PET-MAD-S 1.6+D3(BJ) (machine-learned potential) run on BaScGeH (P6̄m2, hexagonal) finished: shear modulus (Hill average) = 32.41 GPa, Young's modulus (Hill average) = 80.02 GPa, Poisson's ratio (Hill average) = 0.234, longitudinal speed of sound in a polycrystal = 4.445 km/s, transverse speed of sound in a polycrystal = 2.618 km/s, elastic Debye temperature = 306.1 K
PBE+D3(BJ) run on AlB₅Sb₆ (Amm2, orthorhombic) finished: volume = 23.0 Å³/atom
DFT-PBEsol run on CsSb (P6₃/mmc, hexagonal) finished: formation energy = 0.62 eV/atom
PET-OMAD-S (machine-learned potential) run on Cd₃Zn₃S₅Se (Cm, monoclinic), (001) in-plane biaxial strain of +1% finished: energy relative to the unstrained cell = 1.453 meV/atom, mean in-plane stress, positive in tension = 1.018 GPa
MACE-MPA-0 (machine-learned potential) run on Co₃Cu₂ (Immm, orthorhombic), +0.8% uniaxial deformation along [100] finished: volume = 11.4 Å³/atom
LAK run on ordered Zr₀.₅Ti₀.₅N (R3̄m, rhombohedral), (0001) in-plane biaxial strain of +1.6% finished: volume = 11.3 Å³/atom
DFT (LDA) run on W3MoS8 (Imm2), +2.25% biaxial strain in the (010) plane, other dimensions held finished: electron effective mass = 0.53 m_e
DFT-PBEsol run on ScN (P6̄m2, hexagonal) finished: energy relative to the rocksalt structure = 525.7 meV/atom
SCAN run on fluorite-type AuGa₂ finished: calculated band gap = 0.00 eV [experimental value: band gap 0 eV (CaF2 type, a metal, no gap)]
DFT-PBEsol run on HfTiSi4 (P2/c) finished: formation energy = -0.62 eV/atom
DFT-PBEsol run on ordered Hg₀.₅Zn₀.₅Te (P4̄m2, tetragonal) finished: volume = 31.0 Å³/atom
DFT-r2SCAN run on ZrSeTe, 2D form, -1.5% in-plane biaxial strain (remark: doubtful) finished: work function = 4.90 eV
DFT (LDA) run on TiSnS₄ (I4̄, tetragonal), uniaxial strain ∥ [001]: +3%, transverse dimensions constant (remark: doubtful) finished: mean electronic relative permittivity = 8.011
PET-OMat-S (machine-learned potential) run on InGa₂P₂As (P3m1, trigonal) finished: shear modulus (Hill average) = 37.38 GPa, Young's modulus (Hill average) = 93.76 GPa, elastic constant C11 = 117.9 GPa, elastic constant C12 = 38.90 GPa, elastic constant C13 = 31.49 GPa, elastic constant C33 = 133.1 GPa
DFT-PBEsol run on BAl2N3 (P3m1), at 9 GPa finished: volume = 8.7 Å³/atom
PET-OMAD-S+D3(BJ) (machine-learned potential) run on ScGaN2 (R-3m) finished: elastic constant C44 = 86.95 GPa, Poisson's ratio (Hill average) = 0.291, longitudinal speed of sound in a polycrystal = 7.912 km/s, transverse speed of sound in a polycrystal = 4.295 km/s, elastic Debye temperature = 661.1 K
PBE+D3(BJ) run on Nb₂SSe₂Te (P3m1, trigonal), with the lattice vectors of Mo₂SSe₂Te finished: density of states within about 0.2 eV of the Fermi level = 1.220 states/eV per atom
DFT-PBE run on Ga2NP (P3m1), +2% biaxial strain in the (0001) plane finished: volume = 16.7 Å³/atom
DFT-PBE run on InGaAlAs₃ (P3m1, trigonal), with the lattice vectors of InGaAlSb₃ finished: mean distance to the nearest neighbour = 2.704 Å, mean distance from the As site to its 4 nearest neighbours = 2.757 Å
DFT-PBEsol run on CdZn₅S₆ (R3m, rhombohedral), +2% uniaxial deformation along [0001] finished: volume = 20.3 Å³/atom
DFT-PBE run on delta3-MoN finished: density of states within about 0.4 eV of the Fermi level = 0.406 states/eV per atom
DFT-r2SCAN run on ordered Ge₀.₇₅Si₀.₂₅ (P4̄m2, tetragonal) finished: bulk modulus = 79 GPa
Stillinger-Weber (force field) run on ordered Cd₀.₅Zn₀.₅Te (P3m1, trigonal) finished: volume = 31.0 Å³/atom
optB88-vdW run on TiHf2O6 (C222) (remark: doubtful) finished: hole mass (harmonic mean over directions) = 1.998 m_e
GLLB-SC run on ordered MoSe₀.₅S₁.₅, 2D form, +1.2% uniaxial strain along the shortest lattice vector finished: hole mass (harmonic mean over directions) = 0.565 m_e
DFT-r2SCAN run on cubic perovskite CsCdBr3 (Pm-3m) finished: volume = 34.2 Å³/atom [experimental value: volume 30.28 Å³/atom (diffraction)]
r2SCAN+rVV10 run on CaMn2Pb2 (I4/mmm), spins alternating (001) planes finished: magnetic moment = 0.00 μB/atom
DFT-PBE run on SiC₇ (P4̄3m, cubic), (001) in-plane biaxial strain of +0.8% finished: density = 3.321 g/cm³, mean distance to the nearest neighbour = 1.640 Å, shortest distance from C to its first shell of neighbours = 1.620 Å, longest distance from C to its first shell of neighbours = 1.770 Å, strain normal to the (001) plane = -0.322 %
DFT-PBEsol run on SrFe₂HfO₆ (R32, rhombohedral) finished: density = 7.434 g/cm³, mean distance to the nearest neighbour = 1.984 Å, lattice constant a = 5.365 Å, lattice constant c = 12.74 Å, mean distance from the Fe site to its 6 nearest neighbours = 1.946 Å
PET-MAD-S 1.6 (machine-learned potential) run on RuIrGe (P6₃/mmc, hexagonal) (remark: without LO-TO splitting) finished: highest zone-center phonon = 266 cm-1
DFT-PBEsol run on fergusonite YNbO₄ (C2/c, monoclinic), under 5 GPa finished: enthalpy relative to the P-4m2 structure = -194.2 meV/atom
DFT-r2SCAN run on YRe₂FeO₈ (P2/c, monoclinic) finished: magnetic moment = 0.08 μB/atom